Computed values

CoNi5 [P2/m] (under biaxial strain of +1.5% in the (100) plane) was studied in GGA-PBEsol, where its density of states within about 0.2 eV of the Fermi level equals 1.405 states/eV per atom, its spin polarisation near the Fermi level equals -76.58 %, its largest spin moment on one atom equals 1.708 μB, its energy relative to the unstrained cell equals 5.904 meV/atom and its mean in-plane stress, positive in tension equals 6.058 GPa. UPSe [P4/nmm] (+1.6% uniaxial strain along [001]) was studied in DFT-LDA, where its density of states within about 0.2 eV of the Fermi level equals 2.099 states/eV per atom, its spin polarisation near the Fermi level equals 75.16 % and its largest spin moment on one atom equals 1.880 μB. In the lab, unstrained UPSe (ZrSiS type, P4/nmm) shows an ordered moment of 1.4 μB (for U). Within HSE, In3Pd2PtTi3 [P-62m] (ε_[0001] = +1.2%, uniaxial) is found to have a density of states within about 0.2 eV of the Fermi level of 0.278 states/eV per atom, a spin polarisation near the Fermi level of 3.29 %, a largest spin moment on one atom of 0.730 μB, an energy relative to the unstrained cell of 1.026 meV/atom and a uniaxial stress, positive in tension of 1.535 GPa. Within HSE, Ba2UCoO6 [Fm-3m] (remark: doubtful) is found to have a density of states within about 0.2 eV of the Fermi level of 0.469 states/eV per atom and a spin polarisation near the Fermi level of -100 %. Ir2RuSi2 [P-3m1] was studied in r²SCAN, where its density of states within about 0.2 eV of the Fermi level equals 0.509 states/eV per atom, its shear modulus (Hill average) equals 108.1 GPa, its Young's modulus (Hill average) equals 283.9 GPa, its elastic constant C11 equals 418.0 GPa, its elastic constant C12 equals 183.5 GPa and its elastic constant C13 equals 198.1 GPa. Cu2Si2U [P4/nmm] was studied in GGA-PBEsol, where its density of states within about 0.2 eV of the Fermi level equals 1.557 states/eV per atom, its spin polarisation near the Fermi level equals 77.66 % and its largest spin moment on one atom equals 1.890 μB. When Cu2Si2U (I4/mmm) is measured, the ordered moment is 2 μB (for U, neutron powder diffraction). rutile O2W (at 1.5 GPa) was studied in r²SCAN, where its density of states within about 0.2 eV of the Fermi level equals 0.293 states/eV per atom. Ir7Ni2 [P-31m] (fixed Co7Ni2 cell) was studied in GGA-PBEsol, where its density of states within about 0.2 eV of the Fermi level equals 0.796 states/eV per atom, its shear modulus (Hill average) equals 423.9 GPa, its Young's modulus (Hill average) equals 1120 GPa, its elastic constant C11 equals 1770 GPa, its elastic constant C12 equals 794.4 GPa and its elastic constant C13 equals 628.1 GPa. HfN [P6_3/mmc] (-2.25% strain along the [0001] axis, no transverse cell relaxation) was studied in GGA-PBEsol, where its density of states within about 0.2 eV of the Fermi level equals 0.234 states/eV per atom, its energy relative to the unstrained cell equals 11.54 meV/atom and its uniaxial stress, positive in tension equals -14.05 GPa. Ge2Ir2U [I4/mmm] (under biaxial strain of +3% in the (001) plane) was studied in v2-sregTM (remark: not the ground state), where its density of states within about 0.2 eV of the Fermi level equals 1.078 states/eV per atom, its spin polarisation near the Fermi level equals 60.35 % and its largest spin moment on one atom equals 2.329 μB. Mo2S3 [P2_1/m] (ε_[010] = +1.5%, uniaxial) was studied in r²SCAN, where its density of states within about 0.2 eV of the Fermi level equals 0.417 states/eV per atom. AgMo4 [I4/m] was studied in HSE, where its density of states within about 0.2 eV of the Fermi level equals 0.746 states/eV per atom, its elastic constant C11 equals 299.6 GPa, its elastic constant C12 equals 194.3 GPa, its elastic constant C13 equals 182.7 GPa, its elastic constant C33 equals 357.0 GPa and its elastic constant C44 equals 55.06 GPa. MgNi2Ta [P4/mmm] was studied in mBEEF, where its density of states within about 0.2 eV of the Fermi level equals 0.508 states/eV per atom and its mean Fermi velocity equals 4.185 10⁵ m/s. Within HSE, Nb5Se4 [I4/m] (applied [001]–[100] shear of +2.25%) is found to have a density of states within about 0.2 eV of the Fermi level of 0.404 states/eV per atom. Within LAK, Ag2MgSn [P4/mmm] is found to have a density of states within about 0.2 eV of the Fermi level of 0.313 states/eV per atom. CuTiV2 [P4mm] was studied in GGA-PBEsol, where its density of states within about 0.2 eV of the Fermi level equals 1.114 states/eV per atom and its mean Fermi velocity equals 2.543 10⁵ m/s. Within WC, InNiPt6 [P4/mmm] (under biaxial strain of -1% in the (100) plane) is found to have a density of states within about 0.2 eV of the Fermi level of 1.271 states/eV per atom. Within r²SCAN, Ni7Rh [Fm-3m] (under biaxial strain of -1.6% in the (001) plane) is found to have a density of states within about 0.2 eV of the Fermi level of 1.193 states/eV per atom, a spin polarisation near the Fermi level of -74.15 %, a largest spin moment on one atom of 0.876 μB, an orbital moment of the most magnetic element of 0.052 μB, an energy relative to the unstrained cell of 5.520 meV/atom and a mean in-plane stress, positive in tension of -5.250 GPa. W2N3 [P63/mmc] (at 6 GPa) was studied in optB88-vdW, where its density of states within about 0.2 eV of the Fermi level equals 0.389 states/eV per atom. Within AM05, Al6CuRu2 [C2/m] (ε_[100] = +1.2%, uniaxial) is found to have a density of states within about 0.2 eV of the Fermi level of 0.212 states/eV per atom. Ga7Ni2Sc [I4/mmm] was studied in r²SCAN, where its density of states within about 0.2 eV of the Fermi level equals 0.257 states/eV per atom. anti-CdI2-type CTa2 was studied in HSE, where its density of states within about 0.2 eV of the Fermi level equals 0.202 states/eV per atom, its mean Fermi velocity equals 5.265 10⁵ m/s, its shear modulus (Hill average) equals 150.0 GPa, its Young's modulus (Hill average) equals 381.6 GPa, its elastic constant C11 equals 503.9 GPa and its elastic constant C12 equals 184.7 GPa. Eu2Pt6Si [C2/m] was studied in EV93, where its density of states within about 0.2 eV of the Fermi level equals 2.054 states/eV per atom, its spin polarisation near the Fermi level equals 83.41 % and its largest spin moment on one atom equals 6.387 μB. GeLu2O2 [I4/mmm] was studied in BLYP, where its density of states within about 0.2 eV of the Fermi level equals 0.355 states/eV per atom.